Ce4AuCdCu2 [Pmmm, orthorhombic] / PET-OMat-S (machine-learned potential) / shear modulus (Hill average) 32.33 GPa / Young's modulus (Hill average) 83.28 GPa
Hf2TaNbN4 [P-6m2, hexagonal] / WC / density of states within about 0.2 eV of the Fermi level 0.345 states/eV per atom
Ga5AlAs6 [Cm, monoclinic], +0.75% biaxial strain in the (001) plane / MACE-MPA-0+D3(BJ) (machine-learned potential) / volume 23 Å³ per atom
InAl3B2N6 [P3m1, trigonal] / HSE06 hybrid DFT / calculated smallest direct gap 2.036 eV
CrReO6 [P4/mmm, tetragonal], at 2.5 GPa / DFT (PBE) / volume 13 Å³ per atom
Mg7PbSe6Te2 [Amm2, orthorhombic], -2.4% uniaxial strain along [001] / HSE06@PBE / calculated band gap 2.4 eV
SnBr2 [P42/mnm, tetragonal] / HSE06@PBE / calculated smallest direct gap 2.374 eV [experiment: SnBr2 (Pnma): band gap 3.4 eV (powder, 300 K, diffuse reflectance)]
NbSSe, sheet / GFN1-xTB (tight binding) / density of states within about 0.2 eV of the Fermi level 1.535 states/eV per atom / mean in-plane Young's modulus of the sheet 37.86 N/m
tetragonal WSi2 [I4/mmm, tetragonal], -0.75% uniaxial strain along [100] / PET-OMAD-S (machine-learned potential) / volume 13 Å³ per atom [experiment: unstrained WSi2 (I4/mmm): volume 13.48 Å³/atom (diffraction)]
SrHfO3 [Pm-3m, cubic], at 20 GPa / DFT-LDA / calculated band gap 3.8 eV [experiment: SrHfO3 (cubic perovskite, Pm-3m) at ambient pressure: band gap 6.1 eV]
Sc3La [Fm-3m, cubic] / DFT (PBE) / elastic constant C44 42.21 GPa / Poisson's ratio (Hill average) 0.334
In3GaPSb3 [Pmm2] / DFT (PBE) / volume 32 Å³ per atom
ordered Zr0.75Ti0.25O2 [I-42m, tetragonal] / DFT (PBE) / calculated smallest direct gap 3.446 eV
CdSn2GeO4 [Cm], on the lattice of MgSn2GeO4 / rev-vdW-DF2 / hole mass (harmonic mean over directions) 1.668 m_e
LuIn2N3 [Immm, orthorhombic] / DFT (PBE) / density 9.287 g/cm³ / mean distance to the nearest neighbour 2.347 Å / lattice constant a 3.356 Å / lattice constant b 4.799 Å / lattice constant c 9.915 Å / mean distance from the In site to its 6 nearest neighbours 2.368 Å
Cu3Au3Sn2 [Amm2, orthorhombic] / WC / density of states within about 0.2 eV of the Fermi level 0.267 states/eV per atom
Pr3CrCu2 [I41/amd] / DFT (PBE) (remark: 4f levels left out) / calculated gap between filled and empty bands at the mesh's k-points, which can be wider than the band gap (0 if under 0.1 eV) 0.00 eV
TiO2 [Fd-3m, cubic] / DFT (PBE) / calculated band gap 3.2 eV [experiment: TiO2 (phase not stated): band gap 3.0 eV (298 K)]
ordered Mg0.5Zn0.5O [R-3m, rhombohedral], +2% biaxial strain in the (0001) plane / RPBE / mean electron mass 0.25 electron masses
Ga5AlN6 [Cm, monoclinic], -3.6% biaxial strain in the (001) plane, other dimensions held / HSE06@PBE / calculated smallest direct gap 4.098 eV
In4N3F3 [C2, monoclinic] / SevenNet-0 (machine-learned potential) / bulk modulus 106 GPa
TaSiC2 [P63mc, hexagonal], +4.5% uniaxial strain along [1-100] / TPSS / density of states within about 0.2 eV of the Fermi level 0.347 states/eV per atom
TaSnS2Te2 [Imm2] / SevenNet-l3i5 (machine-learned potential) (remark: doubtful: it relaxed to a cell whose proportions differ from the given one's by over 8%) / shear modulus (Hill average) 2.63 GPa / Young's modulus (Hill average) 7.11 GPa / Poisson's ratio (Hill average) 0.350 / longitudinal speed of sound in a polycrystal 1.501 km/s / transverse speed of sound in a polycrystal 0.721 km/s / elastic Debye temperature 74.61 K
fluorite-type Al2Cu [Fm-3m], at 20 GPa / WC / density of states within about 0.2 eV of the Fermi level 0.261 states/eV per atom / mean Fermi velocity 11.56 10⁵ m/s
Ga2AlB3N6 [P3m1, trigonal] / PET-OMat-S (machine-learned potential) / volume 9 Å³ per atom
antiperovskite Sc3InN [Pm-3m] / DFT (PBEsol) / density of states within about 0.2 eV of the Fermi level 0.433 states/eV per atom
ZrZn3 [Pm-3m, cubic] / PET-MAD-S 1.6 (machine-learned potential) / lowest optical phonon at the zone centre (negative if imaginary) 111.4 cm⁻¹
PbSi7 [Pm, monoclinic] / r2SCAN meta-GGA / volume 22 Å³ per atom
HfTi2GeO8 [Imm2], on the lattice of HfSn2GeO8 / DFT (PBEsol) / calculated band gap 1.1 eV
InAl3P2As2 [Pmm2] / r2SCAN meta-GGA / volume 23 Å³ per atom
AlW2 [Fmmm, orthorhombic] / rev-vdW-DF2 / volume 16 Å³ per atom
Ag3Cu4Al3 [P3m1, trigonal] / DFT (PBEsol) (remark: doubtful) / density of states within about 0.2 eV of the Fermi level 0.215 states/eV per atom